Calculated properties

Calculations on Sb2S3 (antimony trisulfide) [C2/m] (-1.5% biaxial strain in the (001) plane) with PBE+D3(BJ) (remark: without LO-TO splitting) yield a top zone-centre optical mode of 320 cm-1.
Calculations on Al4PAs3 [Cm] (Cm order with 42% unlike pairs) with DFT (PBE) yield an a of 13.30 angstrom, a unit-cell edge length b of 4.012 angstrom, a unit-cell edge length c of 6.950 angstrom, a volumetric mass density of 3.306 g cm⁻³ and an average nearest-neighbour interatomic distance of 2.434 angstrom.
Calculations on AuI (gold(I) iodide) [P42/ncm] with PBE+D3 yield a mean atomic volume of 32.0 Å³ per atom. In experiments on it, the volume is 32.48 Å³/atom (diffraction).
Calculations on GeNiSi [F-43m] with PET-OMat-S (machine-learned potential) yield a Voigt–Reuss–Hill shear modulus of 29.97 GPa, a Young's modulus E in the Hill approximation of 83.54 GPa, a c11 of 174.6 GPa, a c12 of 109.5 GPa, a c44 of 28.33 GPa and a VRH Poisson's ratio of 0.394.
With DFT (PBE), we obtain for HfTiSn2O8 [P3m1] (+0.5% uniaxial strain along [0001]) an a of 6.218 angstrom, a unit-cell edge length c of 10.25 angstrom, a volumetric mass density of 2.863 g cm⁻³, an average nearest-neighbour interatomic distance of 1.883 angstrom, a minimum first-shell coordination distance d_min of Hf of 1.924 angstrom and a longest center-to-vertex distance in the Hf coordination polyhedron of 1.946 angstrom.
With r2SCAN meta-GGA, we obtain for Al2In5P5Sb2 [R3m] a formation energy of -0.34 eV/atom.
With HSE06 hybrid DFT, we obtain for Sc3In3AlN7 [Cm] a computed min. direct gap of 2.469 eV.
With GFN1-xTB (tight binding), we obtain for CuAu-ordered AsGa2P (+0.5% biaxial strain in the (001) plane) a mean atomic volume of 23.3 Å³ per atom.
Calculations on CoNi7Al8 [Pmmm] (+1% biaxial strain in the (001) plane, other dimensions held) with DFT (PBE) yield a near-Fermi-level density of states (DOS, window half-width ≈ 0.4 eV) of 0.475 states/eV per atom, a spin polarization P close to the Fermi level of -3.16 %, a largest on-site spin moment of 0.548 Bohr magnetons, a strain energy E_s of 2.362 meV per atom and an average in-plane stress (σ_xx + σ_yy)/2 (tensile > 0) of 3.291 GPa.
With DFT (PBE), we obtain for Mn3Ni2Si [Fd-3m] an a of 10.67 angstrom. When Mn3Ni2Si (Fd-3m) is measured, a = 10.756 Å (polycrystal, powder X-ray diffraction).
Calculations on WMo2S6 [Cm] (-0.75% uniaxial strain along [010]) with HSE06@PBE yield a computed min. direct gap of 1.816 eV.
Calculations on CuO2Zn [Pmma] with rVV10 yield a mean atomic volume of 13.3 Å³ per atom.